Calculated properties

LiAlH4 in P21/c by r2SCAN, harmonic => min ω_opt(Γ) (r2SCAN, < 0 if imaginary) 197 cm⁻¹, highest Γ-point phonon frequency without LO-TO splitting (r2SCAN) 1836 cm⁻¹, min. cell-doubling phonon freq. (r2SCAN, imaginary as negative) 114 cm⁻¹, largest imaginary phonon frequency (r2SCAN, given as negative, 0 if none) 0 cm⁻¹, highest r2SCAN phonon frequency 1836 cm⁻¹, average phonon frequency ⟨ω⟩ calculated with r2SCAN 828 cm⁻¹ [measured: LiAlH4 (alpha, monoclinic, P21/c): highest zone-centre phonon 1829 cm⁻¹ (powder, 300 K, Raman spectroscopy)]
Fe2P-type Pd2Ge by r2SCAN, harmonic => min ω_opt(Γ) (r2SCAN, < 0 if imaginary) 54 cm⁻¹, highest Γ-point phonon frequency without LO-TO splitting (r2SCAN) 236 cm⁻¹, min. cell-doubling phonon freq. (r2SCAN, imaginary as negative) 33 cm⁻¹, largest imaginary phonon frequency (r2SCAN, given as negative, 0 if none) 0 cm⁻¹, highest r2SCAN phonon frequency 267 cm⁻¹, average phonon frequency ⟨ω⟩ calculated with r2SCAN 139 cm⁻¹
AgGaS2 in Fd-3m by r2SCAN, harmonic => min ω_opt(Γ) (r2SCAN, < 0 if imaginary) -38 cm⁻¹, highest Γ-point phonon frequency without LO-TO splitting (r2SCAN) 309 cm⁻¹, min. cell-doubling phonon freq. (r2SCAN, imaginary as negative) 39 cm⁻¹, largest imaginary phonon frequency (r2SCAN, given as negative, 0 if none) -38 cm⁻¹, highest r2SCAN phonon frequency 309 cm⁻¹ [measured: AgGaS2 (I-42d): highest zone-centre phonon 368.3 cm⁻¹ (E(TO) mode)]
SrC2-II in No. 15 by r2SCAN+rVV10, harmonic => min ω_opt(Γ) (r2SCAN, < 0 if imaginary) 67 cm⁻¹, highest Γ-point phonon frequency without LO-TO splitting (r2SCAN) 1914 cm⁻¹, min. cell-doubling phonon freq. (r2SCAN, imaginary as negative) 44 cm⁻¹, largest imaginary phonon frequency (r2SCAN, given as negative, 0 if none) 0 cm⁻¹, highest r2SCAN phonon frequency 1916 cm⁻¹, average phonon frequency ⟨ω⟩ calculated with r2SCAN 385 cm⁻¹ [measured: SrC2 (I4/mmm): highest zone-centre phonon 1850 cm⁻¹ (powder)]
Cs5BiH2 in No. 65 by r2SCAN+rVV10, harmonic => min ω_opt(Γ) (r2SCAN, < 0 if imaginary) 24 cm⁻¹, highest Γ-point phonon frequency without LO-TO splitting (r2SCAN) 657 cm⁻¹, min. cell-doubling phonon freq. (r2SCAN, imaginary as negative) -6 cm⁻¹, highest r2SCAN phonon frequency 706 cm⁻¹
ScNiC2 in No. 38 by r2SCAN, harmonic => min ω_opt(Γ) (r2SCAN, < 0 if imaginary) 218 cm⁻¹, highest Γ-point phonon frequency without LO-TO splitting (r2SCAN) 1387 cm⁻¹, min. cell-doubling phonon freq. (r2SCAN, imaginary as negative) -77 cm⁻¹, largest imaginary phonon frequency (r2SCAN, given as negative, 0 if none) -77 cm⁻¹, highest r2SCAN phonon frequency 1387 cm⁻¹
ThC in P-3m1 by r2SCAN, harmonic => min ω_opt(Γ) (r2SCAN, < 0 if imaginary) -91 cm⁻¹, highest Γ-point phonon frequency without LO-TO splitting (r2SCAN) 517 cm⁻¹, min. cell-doubling phonon freq. (r2SCAN, imaginary as negative) 14 cm⁻¹, largest imaginary phonon frequency (r2SCAN, given as negative, 0 if none) -91 cm⁻¹, highest r2SCAN phonon frequency 524 cm⁻¹
B6P in No. 64 by r2SCAN, harmonic => min ω_opt(Γ) (r2SCAN, < 0 if imaginary) 257 cm⁻¹, highest Γ-point phonon frequency without LO-TO splitting (r2SCAN) 1104 cm⁻¹, min. cell-doubling phonon freq. (r2SCAN, imaginary as negative) 147 cm⁻¹, largest imaginary phonon frequency (r2SCAN, given as negative, 0 if none) 0 cm⁻¹, highest r2SCAN phonon frequency 1104 cm⁻¹, average phonon frequency ⟨ω⟩ calculated with r2SCAN 690 cm⁻¹